Simulation summary

crystal & symmetry & case & method & remark & result & experiment \\
\hline
monoclinic Y₂Sc₂AlInN₆ & #5 & - & DFT (PBEsol) & - & mh* (harmonic average over directions) 0.939 m0; excess enthalpy over a mechanical mixture of Imm2 YScInN₃ and Imm2 YScAlN₃ 3.906 meV per atom & - \\
trigonal ZrPI & #156 & sheet, 1L & PBE+D3(BJ) & - & mh* (harmonic average over directions) 0.342 m0 & - \\
monoclinic SnPtS₄ & #10 & sheet, 3-layer slab & PBE+D3(BJ) & - & mh* (harmonic average over directions) 0.901 m0 & - \\
CdTeMoO6 & P-421m & sheet, 2 layers & r2SCAN+D3(BJ) & - & mh* (harmonic average over directions) 3.866 m0 & - \\
monoclinic GeHfN₂O & #8 & - & DFT (PBEsol) & doubtful & mh* (harmonic average over directions) 2.207 m0 & - \\
monoclinic In₂Ga₄AsP₅ & #8 & - & DFT (LDA) & - & mh* (harmonic average over directions) 0.156 m0 & - \\
tetragonal KNa₃In₄Te₈ & #89 & - & PBEsol+D3(BJ) & - & mh* (harmonic average over directions) 0.518 m0 & - \\
BiSbSeTe2 & R3m & - & PBE+D3(BJ) & doubtful: the gap is so narrow that the bands may be inverted & mh* (harmonic average over directions) 0.072 m0 & - \\
monoclinic ZnCd₂Sn₃O₆ & #8 & - & DFT (PBE) & - & mh* (harmonic average over directions) 0.353 m0; excess enthalpy over a mechanical mixture of Cm CdSnO₂ and Cm ZnSnO₂ 8.602 meV per atom & - \\
Sn4S3Se5 & Pm & sheet, 2 layers & PBE+D3(BJ) & - & mh* (harmonic average over directions) 0.319 m0 & - \\
rhombohedral Sn₂Se₃S & #166 & - & mBJ & doubtful & mh* (harmonic average over directions) 0.885 m0 & - \\
orthorhombic YSc₂In₂N₅ & #71 & - & DFT (PBE) & - & mh* (harmonic average over directions) 0.429 m0 & - \\
orthorhombic AlBP₂ & #26 & - & PBE+D3(BJ) & - & mh* (harmonic average over directions) 0.400 m0 & - \\
HfSnSi2O8 & Imm2 & - & DFT (PBEsol) & - & mh* (harmonic average over directions) 1.555 m0 & - \\
3R-moly disulfide & - & - & r2SCAN+D3(BJ) & - & mh* (harmonic average over directions) 0.707 m0 & MoS2 (2H, P63/mmc): hole mass = 0.8 m_e (in the basal plane, 20 K, ARPES) \\
monoclinic Hf₂SeS₃ & #8 & - & DFT (LDA) & - & mh* (harmonic average over directions) 0.366 m0 & - \\
rhombohedral ScGaAlInO₆ & #146 & - & DFT (r2SCAN) & doubtful & mh* (harmonic average over directions) 2.000 m0 & - \\
rhombohedral Pb₄SnSe₃Te₂ & #160 & - & DFT (PBE) & - & mh* (harmonic average over directions) 0.122 m0 & - \\
monoclinic HfSnW₂O₁₀ & #8 & - & rev-vdW-DF2 & - & mh* (harmonic average over directions) 2.458 m0 & - \\
Hf2TiSnS8 & Cm & - & DFT (r2SCAN) & - & mh* (harmonic average over directions) 0.646 m0 & - \\
tetragonal LaSi₂TaO₈ & #119 & - & revPBE & doubtful & mh* (harmonic average over directions) 1.337 m0 & - \\
chromic bromide & - & sheet & DFT (PBE) & - & mh* (harmonic average over directions) 3.465 m0; maximum spin magnetic moment on a single atom 2.776 μB & - \\
W2MoTeS3Se2 & - & sheet & DFT (r2SCAN) & doubtful & mh* (harmonic average over directions) 0.504 m0 & - \\
BaPbS2 & R-3m & - & DFT (PBE) & doubtful & mh* (harmonic average over directions) 0.367 m0 & - \\